Calculated properties

Formula, Symmetry, Case, experimental value, Theory, Remark, Result
Cu3In2GaO6, C2/m, -, -, PBEsol, -, average electron effective mass 0.49 m_e
TiMo2Si6, C222, -, -, r2SCAN, -, "near-Fermi-level density of states (DOS, window half-width ≈ 0.2 eV) 0.351 states/eV per atom"
4H-SiC, P63mc, at 5 GPa, "SiC (24-layer polytype, R3m) at ambient pressure: volume 10.37 Å³/atom (diffraction)", vdW-DF, -, V/N 10.6 Å³/atom
tetragonal GeZr2SiO8, "I-4, #82", -, -, LDA, doubtful: it includes the strain energy of another functional's geometry, enthalpy of formation -3.29 eV atom⁻¹
cubic Mo3Al, "Fm-3m, #225", -, -, PBE, -, C44 100.8 GPa; Poisson's ratio from the Hill-averaged bulk and shear moduli 0.365; longitudinal wave velocity of the polycrystalline aggregate 5.971 km/s; transverse elastic wave velocity in the polycrystal 2.756 km/s; θD from the mean sound velocity 370.6 K
monoclinic InAl2N3, "Cm, #8", -, -, r2SCAN, -, theoretical electronic band gap 2.13 eV
monoclinic Nb2CN, "C2/m, #12", "(001) biaxial strain, ε = -1.5%", -, PET-OMat-S (machine-learned potential), -, V/N 11.1 Å³/atom
cubic copper sulfate, "F-43m, #216", -, -, revPBE, -, net spin moment 0.16 μB/atom
cubic perovskite cesium calcium chloride, "Pm-3m, #221", "(110) biaxial strain, ε = +3%", -, PBE, -, frequency of the lowest Γ-point optical mode (negative values denote imaginary frequencies) 27.09 cm^-1
monoclinic HfNb3Si4, "Pm, #6", -, -, PBEsol, -, avg. NN distance at the Nb site (7 neighbors) 2.655 angstrom
orthorhombic LiAgH2, "Pmn2_1, #31", -, -, PBEsol, -, bulk modulus B 50 GPa
Ba2AlNbO6, P4/mmm, -, -, PBE, doubtful, average electron effective mass 0.43 m_e
hexagonal ReMoO6, "P6/mmm, #191", "+3% biaxial strain parallel to (10-10), zero out-of-plane strain", -, PBEsol, -, mean nearest-neighbour (NN) spacing 1.909 angstrom; min. Re–1NN distance 1.899 angstrom; largest Re–ligand distance in the first coordination shell 1.940 angstrom
rhombohedral Y2GaAlO6, "R3, #146", -, -, MACE-MPA-0 (machine-learned potential), without LO-TO splitting, highest-frequency Γ mode without LO–TO splitting 633 cm^-1
NbLi, Pm-3m, -, -, LDA, -, V/N 14.4 Å³/atom
orthorhombic titanium orthosilicate, "Cmmm, #65", -, -, PBE, -, hole effective mass (harmonic mean over directions) 1.859 m_e
cubic InB3As4, "P-43m, #215", -, -, PBE, -, V/N 17.5 Å³/atom
orthorhombic AgCuNiSn, "Pmm2, #25", "[001] axis strained by +3%, remaining dimensions unchanged", -, vdW-DF-C09, -, "near-Fermi-level density of states (DOS, window half-width ≈ 0.2 eV) 0.449 states/eV per atom"
monoclinic In4GaPSb4, "Cm, #8", -, -, MACE-MPA-0 (machine-learned potential), -, bulk modulus B 45 GPa
orthorhombic boron nitride, "Fmm2, #42", -, "BN (hexagonal, AA' stacking, P63/mmc): highest zone-centre phonon 1366 cm⁻¹ (Raman spectroscopy)", LDA, without LO-TO splitting, highest-frequency Γ mode without LO–TO splitting 1419 cm^-1
tetragonal CdZnSe2, "P-4m2, #115", -, -, AM05, -, enthalpy of formation -0.57 eV atom⁻¹
defect chalcopyrite CdIn2Se4, I-4, -, -, AM05, -, V/N 29.0 Å³/atom
rhombohedral Sn3S2Se4, "R3, #146", pressurized to 1.5 GPa, -, PBE+D3(BJ), -, frequency of the lowest Γ-point optical mode (negative values denote imaginary frequencies) 61.19 cm^-1
hexagonal TaSiC2, "P6_3mc, #186", -, -, PBEsol, -, theoretical density 7.952 g/cm^3; mean nearest-neighbour (NN) spacing 1.956 angstrom; a 3.202 angstrom; unit cell dimension c 10.96 angstrom; avg. NN distance at the Ta site (4 neighbors) 2.070 angstrom
pyrite-type palladium diarsenide, -, -, -, PBE, -, bulk modulus B 110 GPa
ice VIII (water), -, "(001) biaxial strain, ε = -0.5%", -, CHGNet 0.3.0+D3(BJ) (machine-learned potential), -, ΔE vs. the undeformed cell 0.069 meV per atom; ⟨σ∥⟩ (tension positive) -0.343 GPa
aluminum nitride, -, "(0001) biaxial strain, ε = +0.75%", "unstrained AlN (wurtzite, P63mc): band gap 6.2 eV (298 K)", revPBE+D3(BJ), -, theoretical electronic band gap 4.21 eV
wurtzite boron phosphide, "P6_3mc, #186", -, "BP (phase not stated): band gap 2.1 eV (indirect, approximate)", GW (G₀W₀@PBE), -, theoretical electronic band gap 1.75 eV
tetragonal potassium tetrafluoroargentate(II), "I4/mmm, #139", -, -, r2SCAN, -, "near-Fermi-level density of states (DOS, window half-width ≈ 0.2 eV) 0.361 states/eV per atom"
rhombohedral MgGa2P2, "R-3m, #166", with the lattice vectors of MgGa2As2, -, WC, without LO-TO splitting, highest-frequency Γ mode without LO–TO splitting 283 cm^-1
Ni3Fe, Fm-3m, -, -, PBE, doubtful, "near-Fermi-level density of states (DOS, window half-width ≈ 0.2 eV) 0.938 states/eV per atom; spin polarization P close to the Fermi level -49.26 %"
Na5Cl4Br, R-3m, -2.4% biaxial strain in the (0001) plane, -, LDA, -, V/N 20.9 Å³/atom